{"formula": "VSe2 (vanadium(IV) selenide)", "sg": "P-6m2", "case": "As dopant on a Se site (site 1 of 4), sublattice concentration 1/24", "xc": "rVV10", "lattice constant a [Å]": 3.403, "lattice constant c [Å]": 24.99, "mean distance from the doped site to its 3 nearest neighbours [Å]": 2.507, "change in volume per atom [%]": 0.138}
{"formula": "clinopyroxene CaZnGe2O6", "sg": "C2/c", "xc": "r2SCAN meta-GGA", "lattice constant a [Å]": 10.17, "lattice constant b [Å]": 8.955, "lattice constant c [Å]": 5.434, "experimental value": "a = 10.166, b = 9.01, c = 5.437 Å (published diffraction cell, on the paper's own axes)"}
{"formula": "MgIr4", "sg": "I4/m", "xc": "r2SCAN meta-GGA", "lattice constant a [Å]": 6.107, "lattice constant c [Å]": 3.864, "density [g/cm³]": 18.28, "mean distance to the nearest neighbour [Å]": 2.666, "shortest distance between two atoms [Å]": 2.657}
{"formula": "Ba2SrIn", "sg": "P4/mmm", "xc": "DFT (PBEsol)", "lattice constant a [Å]": 4.253, "lattice constant c [Å]": 10.21}
{"formula": "Nb3Si2", "sg": "P4/mbm", "case": "Fe dopant on a Nb site (4-fold site), dopant: Fe, 16.7%", "xc": "r2SCAN meta-GGA", "lattice constant a [Å]": 6.595, "lattice constant c [Å]": 3.533, "mean distance from the doped site to its 4 nearest neighbours [Å]": 2.531, "change in volume per atom [%]": -3.238}
{"formula": "Ta3Nb2W5", "sg": "P2/m", "xc": "r2SCAN meta-GGA", "lattice constant a [Å]": 2.795, "lattice constant b [Å]": 4.543, "lattice constant c [Å]": 13.23}
{"formula": "LaHS2", "sg": "P21/m", "xc": "DFT (PBEsol)", "lattice constant a [Å]": 5.493, "lattice constant b [Å]": 4.412, "lattice constant c [Å]": 7.444, "density [g/cm³]": 3.966, "mean distance to the nearest neighbour [Å]": 2.098, "β of the conventional cell [°]": 108.7}
{"formula": "RuCu", "case": "(11-20)-oriented film, approximately 8 Å thick", "xc": "DFT (PBEsol)", "lattice constant a [Å]": 4.293, "lattice constant b [Å]": 4.510, "mean distance to the nearest neighbour [Å]": 2.479, "height between the outermost atoms [Å]": 6.221}
{"formula": "Ba8RhAu4", "sg": "R-3m", "xc": "r2SCAN meta-GGA", "lattice constant a [Å]": 9.333, "lattice constant c [Å]": 22.60}
{"formula": "NaLaTi2O6", "sg": "R3", "xc": "r2SCAN meta-GGA", "lattice constant a [Å]": 5.469, "lattice constant c [Å]": 13.39}
{"formula": "TaWN2", "sg": "Cmc21", "case": "Bi dopant on a Ta site, sublattice concentration 1/8", "xc": "r2SCAN meta-GGA", "lattice constant a [Å]": 5.829, "lattice constant b [Å]": 5.857, "lattice constant c [Å]": 5.065, "mean distance from the doped site to its 6 nearest neighbours [Å]": 2.410, "change in volume per atom [%]": 3.241}
{"formula": "ferroelectric LiTaO3", "sg": "R3c", "case": "Al substituting for Li, 1 in 8", "xc": "r2SCAN meta-GGA", "lattice constant a [Å]": 5.126, "lattice constant c [Å]": 13.90, "mean distance from the doped site to its 6 nearest neighbours [Å]": 1.942, "change in volume per atom [%]": 0.293}
{"formula": "CoGa2", "sg": "P21/m", "xc": "r2SCAN meta-GGA", "lattice constant a [Å]": 3.719, "lattice constant b [Å]": 10.36, "lattice constant c [Å]": 6.551}
{"formula": "ZrNbSn2S8", "sg": "Pm", "xc": "r²SCAN+D3(BJ)", "lattice constant a [Å]": 6.427, "lattice constant b [Å]": 3.607, "lattice constant c [Å]": 11.73}
{"formula": "Ir2Rh7", "sg": "P-31m", "xc": "r2SCAN meta-GGA", "lattice constant a [Å]": 4.664, "lattice constant c [Å]": 6.600}
{"formula": "V4MoCr3", "sg": "Pmmm", "case": "Co dopant on a Cr site (14-fold site), sublattice concentration 1/12", "xc": "r2SCAN meta-GGA", "lattice constant a [Å]": 2.942, "lattice constant b [Å]": 4.172, "lattice constant c [Å]": 8.260, "mean distance from the doped site to its 14 nearest neighbours [Å]": 2.714, "change in volume per atom [%]": -0.354}
{"formula": "LaPdCuSn2", "sg": "P21/m", "xc": "r2SCAN meta-GGA", "lattice constant a [Å]": 4.550, "lattice constant b [Å]": 4.507, "lattice constant c [Å]": 10.79, "density [g/cm³]": 8.200, "mean distance to the nearest neighbour [Å]": 2.749, "β of the conventional cell [°]": 91.08}
{"formula": "Ti3TaNb2Ru6", "sg": "P-3m1", "xc": "r2SCAN meta-GGA", "lattice constant a [Å]": 4.402, "lattice constant c [Å]": 10.80}
{"formula": "SrInP", "sg": "P3m1", "case": "Zn substituting for In, 1 in 9", "xc": "r2SCAN meta-GGA", "lattice constant a [Å]": 4.181, "lattice constant c [Å]": 5.540, "mean distance from the doped site to its 3 nearest neighbours [Å]": 2.515, "change in volume per atom [%]": -2.552}
{"formula": "Fe4Ga3Ge", "sg": "P4/mmm", "xc": "DFT (PBEsol)", "lattice constant a [Å]": 2.847, "lattice constant c [Å]": 11.41, "density [g/cm³]": 9.064, "mean distance to the nearest neighbour [Å]": 2.456, "mean distance from Ga to its 8 nearest neighbours [Å]": 2.479}
{"formula": "Fe3N2", "sg": "Pnma", "xc": "DFT (PBEsol)", "lattice constant a [Å]": 5.689, "lattice constant b [Å]": 2.627, "lattice constant c [Å]": 10.99, "density [g/cm³]": 7.905, "mean distance to the nearest neighbour [Å]": 1.946, "shortest distance between two atoms [Å]": 1.932}
{"formula": "Ca3V2O8 (tricalcium divanadate)", "sg": "C2/m", "xc": "DFT (PBEsol)", "lattice constant a [Å]": 9.836, "lattice constant b [Å]": 5.474, "lattice constant c [Å]": 6.777, "β of the conventional cell [°]": 114.1}
{"formula": "Mg2Cd2SeTe3", "sg": "R3m", "case": "In substituting for Cd (next to 4 Te), 1 in 8", "xc": "r2SCAN meta-GGA", "lattice constant a [Å]": 4.549, "lattice constant c [Å]": 44.34, "mean distance from the doped site to its 4 nearest neighbours [Å]": 2.902, "change in volume per atom [%]": 1.116}
{"formula": "ZrIr2", "sg": "I41/amd", "case": "Nb dopant on a Zr site, sublattice concentration 1/8", "xc": "r2SCAN meta-GGA", "lattice constant a [Å]": 3.947, "lattice constant c [Å]": 24.76, "mean distance from the doped site to its 12 nearest neighbours [Å]": 2.840, "change in volume per atom [%]": -0.752}
{"formula": "Ge2ZrF8", "sg": "C2/m", "xc": "r²SCAN+rVV10", "lattice constant a [Å]": 9.227, "lattice constant b [Å]": 7.263, "lattice constant c [Å]": 5.099}
{"formula": "Zr3Mn2Au", "sg": "P4/mmm", "xc": "DFT (PBEsol)", "lattice constant a [Å]": 3.161, "lattice constant c [Å]": 10.11, "density [g/cm³]": 9.543, "mean distance to the nearest neighbour [Å]": 2.742, "shortest distance between two atoms [Å]": 2.681}
{"formula": "Cd6SSe5", "sg": "Cmmm", "xc": "r2SCAN meta-GGA", "lattice constant a [Å]": 5.649, "lattice constant b [Å]": 16.95, "lattice constant c [Å]": 5.650}
{"formula": "Y5Ge3", "sg": "P63/mcm", "case": "Pt dopant on a Ge site, sublattice concentration 1/12", "xc": "r2SCAN meta-GGA", "lattice constant a [Å]": 8.477, "lattice constant c [Å]": 6.458, "mean distance from the doped site to its 11 nearest neighbours [Å]": 3.202, "change in volume per atom [%]": 0.027}
{"formula": "Nb2MnSi2", "sg": "P4/mbm", "xc": "r2SCAN meta-GGA", "remark": "not the ground state", "lattice constant a [Å]": 6.498, "lattice constant c [Å]": 3.558, "density [g/cm³]": 6.565, "mean distance to the nearest neighbour [Å]": 2.475, "shortest distance between two atoms [Å]": 2.363}
{"formula": "V7Fe6", "sg": "R-3m", "xc": "DFT (PBEsol)", "lattice constant a [Å]": 4.659, "lattice constant c [Å]": 24.27, "density [g/cm³]": 7.552, "mean distance to the nearest neighbour [Å]": 2.357, "shortest distance between two atoms [Å]": 2.288}
{"formula": "Sr2Pd4ZnSi3", "sg": "P-4m2", "case": "Bi dopant on a Si site (4-fold site), sublattice concentration 1/12", "xc": "r2SCAN meta-GGA", "lattice constant a [Å]": 4.385, "lattice constant c [Å]": 9.949, "mean distance from the doped site to its 4 nearest neighbours [Å]": 2.769, "change in volume per atom [%]": 2.093}
{"formula": "keatite (SiO2)", "sg": "P43212", "xc": "HSE06 hybrid DFT", "lattice constant a [Å]": 7.505, "experimental value": "a = 7.456, c = 8.604 Å (keatite, tetragonal)"}